## ordered Si0.5Ge0.5 (space group I-4m2), (001) in-plane biaxial strain of -2.4%
GW (G0W0 from PBE) results
calculated band gap: 0.69 eV
experiment: Si0.5Ge0.5 (alloy, amorphous): optical gap = 1.43 eV (film, hydrogenated a-Si,Ge:H, about 50 at.% Ge, magnetron sputtered, Tauc plot)

## TaMoP2Cl2 (space group P-6m2)
LDA results
density of states within about 0.2 eV of the Fermi level: 0.638 states/eV per atom

## Co3PbC (space group Pm-3m)
GGA-PBE results
bulk modulus: 181 GPa

## Mg2CdWSe6 (space group Imm2)
GGA-PBEsol results
energy of formation: -0.41 eV/atom

## Na6SiWO8 (space group P2)
GGA-PBEsol results
mean electron mass: 3.39 m_e

## corundum-type In2O3 (space group R-3c)
GGA-PBEsol results
remark: without LO-TO splitting
top optical phonon: 589 cm-1
experiment: highest zone-centre phonon = 590 cm⁻¹ (the highest Raman-active mode, of Eg symmetry, at room temperature, by Raman scattering, on a powder)

## ordered Sn1.5Ge1.5N4 (space group R3), (0001) in-plane biaxial strain of +0.8%
GGA-PBE results
lattice constant a: 10.27 Å
lattice constant c: 6.287 Å
density: 5.957 g/cm³
mean distance to the nearest neighbour: 1.915 Å
shortest distance from N to its first shell of neighbours: 1.851 Å
longest distance from N to its first shell of neighbours: 2.073 Å

## Ni3Sn4 (space group C2/m), (001) in-plane biaxial strain of +1%
SevenNet-0 (machine-learned potential) results
volume: 18.4 Å³/atom
experiment: unstrained Ni3Sn4 (C2/m): volume = 17.86 Å³/atom (diffraction)

## SrFeCO2 (space group P4/mmm)
vdW-DF-C09 results
energy of formation: -1.12 eV/atom

## VZr2CN2 (space group P3m1), cell parameters taken from HfZr2CN2
GGA-PBE results
mean distance to the nearest neighbour: 2.249 Å
mean distance from the V site to its 6 nearest neighbours: 2.262 Å

## GaAl2PAs2 (space group Cm), (001) in-plane biaxial strain of -1.5%
GGA-PBE results
volume: 22.2 Å³/atom

## Mg3Zn2CdTe6 (space group P31m)
GGA-PBEsol results
lattice constant a: 7.726 Å
lattice constant c: 7.347 Å
density: 4.730 g/cm³
mean distance to the nearest neighbour: 2.697 Å

## BiSbSe2Te, isolated sheet, +2% in-plane biaxial strain
GGA-PBE results
mean distance to the nearest neighbour: 2.941 Å
height between the outermost atoms: 7.093 Å
shortest distance from Bi to its first shell of neighbours: 2.901 Å
longest distance from Bi to its first shell of neighbours: 3.274 Å

## Ba3SnS5 (space group I4/mcm), (001) in-plane biaxial strain of +3%
PET-OMAD-S+D3(BJ) (machine-learned potential) results
volume: 27.1 Å³/atom

## ordered Sn0.5Ge0.5S2 (space group Cmmm)
GGA-PBE results
volume: 22.4 Å³/atom

## VSiC2 (space group P63mc)
GGA-PBEsol results
density: 3.919 g/cm³
mean distance to the nearest neighbour: 1.904 Å
lattice constant a: 3.104 Å
lattice constant c: 10.46 Å
mean distance from the V site to its 4 nearest neighbours: 1.954 Å